Simulation summary

SevenNet-0+D3(BJ) (machine-learned potential) predicts that Ag4Si2TeSSe4 (space group Cm) (1/1 SL) has a B_0 of 40 GPa.

PBEsol predicts that ordered Fe3Si0.5Ge0.5 (space group Pm-3) (1/1 SL) has an elastic Debye temperature θ_D of 497.8 K.

PET-OMat-S (machine-learned potential) predicts that Ni2Ti2SiGe (space group P21/m) (2/2 SL) has an atomic volume of 13.6 Å^3/atom.

BEEF-vdW predicts that Sr2Ca2NiCo3 intermetallic (space group Pm) (2/2 SL) (remark: doubtful: it includes the strain energy of another functional's geometry) has an E_form of 0.16 eV per atom.

r2SCAN gives LaCmBr3Cl3 (space group P-6) (1/1 SL) (remark: doubtful: it includes the strain energy of another functional's geometry) an E_form of -2.48 eV per atom.

SevenNet-l3i5 (machine-learned potential) gives Fe3Ni3C2 (space group P321) (1 + 1 superlattice) an elastic Debye temperature θ_D of 441.6 K.

HSE06 predicts that SnPbCdZnK4 (space group Cm) has an atomic volume of 38.0 Å^3/atom.

HSEsol gives the barium sulfide BaS3 (space group Aea2) a calculated energy gap of 2.12 eV. Experiment gives BaS3 (P-421m) a band gap of 2.51 eV (nanostructure, diffuse reflectance).